Formula  Symmetry  Case  measured  Theory  Remark  Result
CrTiCa2O6  P4/mmm, tetragonal  external pressure of 4 GPa  -  PBEsol  -  D(E) averaged from about 0.2 eV below to about 0.2 eV above E_F 0.295 states/eV per atom; electron spin polarization in an energy window around E_F 95.53 %; largest atomic spin magnetic moment 1.760 μ_B
θ-Ga2Cu  -  +1.5% biaxial strain parallel to (001)  -  PBEsol  -  D(E) averaged from about 0.2 eV below to about 0.2 eV above E_F 0.268 states/eV per atom; ⟨v_F⟩ 10.68 10⁵ m/s; average of the two in-plane principal stresses (tension taken as positive) 2.020 GPa
TiSi  Cmmm, orthorhombic  uniaxial [001] strain of +0.5%  -  LDA  -  D(E) averaged from about 0.2 eV below to about 0.2 eV above E_F 0.548 states/eV per atom; strain-induced change in total energy 0.141 meV/atom; uniaxial stress (tension positive) 0.923 GPa
In4NAs3  Cmmm, orthorhombic  -  -  PBE  -  D(E) averaged from about 0.2 eV below to about 0.2 eV above E_F 0.445 states/eV per atom
AuLuGe  P63mc, hexagonal  -  -  PBEsol  doubtful  D(E) averaged from about 0.2 eV below to about 0.2 eV above E_F 0.148 states/eV per atom
tetragonal WSi2  I4/mmm  -3.6% uniaxial strain along [001]  -  r2SCAN+SOC  -  D(E) averaged from about 0.2 eV below to about 0.2 eV above E_F 0.070 states/eV per atom
Zr2NbO6  P-3m1, trigonal  +1.2% biaxial strain parallel to (0001)  -  WC  doubtful: the average over energy may be far from the value at the Fermi level itself, and can even change the other way  D(E) averaged from about 0.2 eV below to about 0.2 eV above E_F 0.681 states/eV per atom
CrTa2C3  Immm, orthorhombic  -1% biaxial strain parallel to (001)  -  PBEsol  -  D(E) averaged from about 0.2 eV below to about 0.2 eV above E_F 0.395 states/eV per atom; electron spin polarization in an energy window around E_F 21.01 %; largest atomic spin magnetic moment 1.989 μ_B; strain-induced change in total energy 4.272 meV/atom; average of the two in-plane principal stresses (tension taken as positive) -6.529 GPa
AlNi2Sb  P4mm, tetragonal  -  -  PBE  -  D(E) averaged from about 0.2 eV below to about 0.2 eV above E_F 0.418 states/eV per atom; ⟨v_F⟩ 5.012 10⁵ m/s
TaBiSr2O6  P4/mmm, tetragonal  -  -  PBEsol  -  D(E) averaged from about 0.2 eV below to about 0.2 eV above E_F 0.088 states/eV per atom
ZrCu  Cm, monoclinic  -  -  revPBE  -  D(E) averaged from about 0.2 eV below to about 0.2 eV above E_F 1.055 states/eV per atom
WC-type NbN  -  -  -  rSCAN  -  D(E) averaged from about 0.2 eV below to about 0.2 eV above E_F 0.091 states/eV per atom
CoFeMn2  Immm, orthorhombic  +2.4% biaxial strain parallel to (001)  -  LDA  -  D(E) averaged from about 0.2 eV below to about 0.2 eV above E_F 1.514 states/eV per atom; ⟨v_F⟩ 2.157 10⁵ m/s; electron spin polarization in an energy window around E_F 30.97 %; largest atomic spin magnetic moment 2.063 μ_B
MnCo3  R-3m  -0.5% biaxial strain in the (0001) plane  unstrained Co0.75Mn0.25 (alloy, Fm-3m): ordered moment = 0.6 μB (for Co, average moment)  PBEsol  -  D(E) averaged from about 0.2 eV below to about 0.2 eV above E_F 1.277 states/eV per atom; ⟨v_F⟩ 2.629 10⁵ m/s; electron spin polarization in an energy window around E_F -38.59 %; largest atomic spin magnetic moment 2.599 μ_B; strain-induced change in total energy 0.958 meV/atom; average of the two in-plane principal stresses (tension taken as positive) -2.340 GPa
Al3CuNi  P3m1, trigonal  -  -  r2SCAN  -  D(E) averaged from about 0.2 eV below to about 0.2 eV above E_F 0.191 states/eV per atom
Cu2LaGe2  I4/mmm, tetragonal  external pressure of 8 GPa  -  r2SCAN  -  D(E) averaged from about 0.2 eV below to about 0.2 eV above E_F 0.251 states/eV per atom
ordered Hf0.5Zr0.5C  P4/mmm, tetragonal  -4.5% strain along the [100] axis, no transverse cell relaxation  -  PBEsol  -  D(E) averaged from about 0.2 eV below to about 0.2 eV above E_F 0.137 states/eV per atom
Ti4C3N  R-3m, rhombohedral  +2.4% biaxial strain parallel to (0001)  -  PBEsol  -  D(E) averaged from about 0.2 eV below to about 0.2 eV above E_F 0.200 states/eV per atom; strain-induced change in total energy 20.23 meV/atom; average of the two in-plane principal stresses (tension taken as positive) 13.52 GPa
Rh2CoPtAl4  P4/mmm  -  -  PBEsol  -  D(E) averaged from about 0.2 eV below to about 0.2 eV above E_F 0.500 states/eV per atom; electron spin polarization in an energy window around E_F 7.35 %; largest atomic spin magnetic moment 0.436 μ_B
Sn2Zn2C3  R3m, rhombohedral  -  -  PBE  -  D(E) averaged from about 0.2 eV below to about 0.2 eV above E_F 0.140 states/eV per atom
ordered Hf0.25Ti0.75  Pmmm, orthorhombic  -  -  TPSS  -  D(E) averaged from about 0.2 eV below to about 0.2 eV above E_F 1.649 states/eV per atom; ⟨v_F⟩ 2.693 10⁵ m/s
RuTaO4  Cmmm, orthorhombic  -  -  PBEsol  -  D(E) averaged from about 0.2 eV below to about 0.2 eV above E_F 0.648 states/eV per atom; electron spin polarization in an energy window around E_F -23.38 %; largest atomic spin magnetic moment 0.301 μ_B
VTiHfN3  P3m1, trigonal  -  -  PBE  doubtful  D(E) averaged from about 0.2 eV below to about 0.2 eV above E_F 0.511 states/eV per atom
Si4Ge3C  P-43m, cubic  +3% biaxial strain parallel to (111)  -  LDA+SOC  -  D(E) averaged from about 0.2 eV below to about 0.2 eV above E_F 0.080 states/eV per atom